tetragonal W-Ru compound WRu in No. 131
functional: DFT (r2SCAN)
mean density of states in a window of roughly ±0.2 eV centred on EF: 1.150 states/eV per atom

tetragonal B₂CTe in No. 122
functional: LMBJ
electron band mass: 0.28 m_0

rhombohedral CsInCl₂ (cesium indium chloride) in No. 166
functional: LAK
volume: 38.3 Å³ per atom

tetragonal Mn-Ni-Cu compound MnNiCu₂ in No. 139, constrained to the MnPtCu₂ lattice
functional: hybrid DFT (HSE06)
magnetic moment: 1.26 Bohr magnetons per atom

orthorhombic ordered BaSe₀.₈Te₀.₂ in No. 71
functional: DFT (PBEsol)
ΔHf: -2.00 eV atom⁻¹

weberite-type La3TaO7 in Cmcm, -3% uniaxial strain along [010]
functional: r2SCAN+SOC
theoretical lowest direct band-gap energy E_dir: 3.932 eV
experiment: unstrained La3TaO7 (orthorhombic weberite, Cmcm): band gap = 4.6 eV

trigonal AcF₂I in No. 164
functional: HSE06+D3(BJ)
theoretical lowest direct band-gap energy E_dir: 5.343 eV

tetragonal AgGaSiSe₄ in No. 82
functional: DFT (PBEsol)
hole conductivity effective mass (directional harmonic mean): 0.963 m_0
Hill shear modulus: 21.14 GPa
E_Hill: 53.47 GPa
elastic stiffness coefficient c11: 54.89 GPa
elastic stiffness coefficient c12: 23.12 GPa

orthorhombic Zn₃Se₂Te in No. 21
functional: DFT (PBEsol)
remark: without LO-TO splitting
highest-frequency Γ mode without LO–TO splitting: 225 cm^-1

monoclinic HfSnPt₂Se₈ (hafnium tin platinum selenide) in No. 10, ε_[100] = -1.2%, uniaxial
functional: r2SCAN+D3(BJ)
lowest optical-branch frequency at the BZ center (negative for an imaginary mode): -65.70 cm^-1

hexagonal Sc₃ZnC (scandium zinc carbide) in No. 176
functional: DFT (PBEsol)
mean density of states in a window of roughly ±0.2 eV centred on EF: 0.721 states/eV per atom
elastic stiffness coefficient c11: 134.4 GPa
elastic stiffness coefficient c12: 64.37 GPa
elastic stiffness coefficient c13: 35.91 GPa
elastic stiffness coefficient c33: 44.94 GPa
elastic stiffness coefficient c44: -1.41 GPa

rhombohedral Ca₄N₂HCl in No. 166
functional: hybrid DFT (HSE06)
theoretical lowest direct band-gap energy E_dir: 3.274 eV
Hill shear modulus: 40.32 GPa
E_Hill: 98.18 GPa
elastic stiffness coefficient c11: 138.8 GPa
elastic stiffness coefficient c12: 36.63 GPa
elastic stiffness coefficient c13: 23.06 GPa

rhombohedral Pb₄CdSTe₄ in No. 166, ε_[11̄00] = +2%, uniaxial
functional: DFT-LDA
volume: 29.5 Å³ per atom

tetragonal germanium disulfide (GeS₂) in No. 92
functional: r2SCAN50+SOC
volume: 23.3 Å³ per atom
experiment: GeS2 (I-42d): volume = 22.88 Å³/atom (diffraction)

monoclinic Hf₂ZrTi₃N₆ (hafnium zirconium titanium nitride) in No. 12, ε_[100] = +0.8%, uniaxial
functional: HSE03+SOC
theoretical band gap: 0.00 eV

NaGaSe2 in I4/mcm
functional: DFT (r2SCAN)
density: 4.490 g/cm^3
mean nearest-neighbor separation: 2.623 Å
lattice parameter along the a axis: 7.618 Å
lattice constant c: 6.390 Å
mean interatomic distance between gallium and its 4 nearest neighbouring atoms: 2.432 Å

tetragonal Cs₂MgTiTe₄ (cesium magnesium titanium telluride) in No. 121
functional: hybrid DFT (HSE06)
electron band mass: 1.10 m_0

BaSrB2S5 in P1
functional: DFT (PBEsol)
volume: 25.9 Å³ per atom

monoclinic ordered Ba₁.₅Sr₀.₅ZnBiSb in No. 6
functional: PET-OMat-S (machine-learned potential)
Hill shear modulus: 14.14 GPa
E_Hill: 36.49 GPa
Hill-averaged Poisson ratio: 0.290
polycrystalline longitudinal sound velocity: 2.876 km/s
transverse wave speed cT in a polycrystalline solid: 1.565 km/s
Debye temperature ΘD from the average sound velocity: 155.8 K

hexagonal BaPdO₃ (barium palladium oxide) in No. 186
functional: SevenNet-0+D3(BJ) (machine-learned potential)
ΔHf: -1.47 eV atom⁻¹

La2AuSi in Amm2
functional: DFT (PBEsol)
bulk resistivity at room temperature: 109.2 μΩ-cm

cubic Rb₃TeF in No. 221, +3% (001) biaxial strain, out-of-plane dimension fixed
functional: DFT (r2SCAN)
remark: without LO-TO splitting
highest-frequency Γ mode without LO–TO splitting: 189 cm^-1

hexagonal YRuSi (yttrium ruthenium silicide) in No. 187
functional: DFT (r2SCAN)
mean density of states in a window of roughly ±0.2 eV centred on EF: 0.712 states/eV per atom
average vF: 3.935 10⁵ m/s
direction-averaged Drude plasma frequency: 4.550 eV
in-plane Drude plasma frequency: 4.851 eV
unscreened plasma frequency along c: 3.880 eV
direction-averaged resistivity scaling figure of merit (ρ0λ): 12.48 10⁻¹⁶ Ω m²

tetragonal AuZn₂AlTe₄ (gold zinc aluminum telluride) in No. 121, constrained to the AgZn₂AlTe₄ lattice
functional: HISS
theoretical lowest direct band-gap energy E_dir: 1.997 eV